orthorhombic Mn1 Se1 Te3 Zn3 (Amm2), at a pressure of 1 GPa; LDA; magnetic moment per atom 0.6 μB per atom
tetragonal Ge1 Li6 S8 W1 (P-42m); GGA-PBE (remark: doubtful: the gap is so narrow that the bands may be crossed or inverted); theoretical bandgap energy 0.0 eV
rock salt ZnO (Fm-3m), (001) plane strained biaxially by +1.6%; GGA-PBEsol (remark: without LO-TO splitting); highest optical phonon frequency at Γ 301 1/cm; vs measured: ZnO (P63mc): highest zone-centre phonon = 552 cm⁻¹ (the silent B1 mode, at 10 K, by inelastic neutron scattering, on a single crystal)
Ag2TaNbO6 (P4/m); GGA-PBEsol; mean atomic volume 12 Å³ per atom
In5P4Sb (Imm2); PET-MAD-S 1.6 (machine-learned potential); Debye characteristic temperature from elastic data 260.9 K
cubic K1 La1 Mg1 O6 Te1 (F-43m); GGA-PBE; mean atomic volume 13 Å³ per atom
trigonal C3 Cr1 Ta2 (P-3m1); WC; magnetic moment per atom 0.3 μB per atom
rhombohedral Al1 As1 Ga1 Sb1 (R3m), at a pressure of 1 GPa; PET-MAD-S 1.6 (machine-learned potential) (remark: without LO-TO splitting); highest optical phonon frequency at Γ 334 1/cm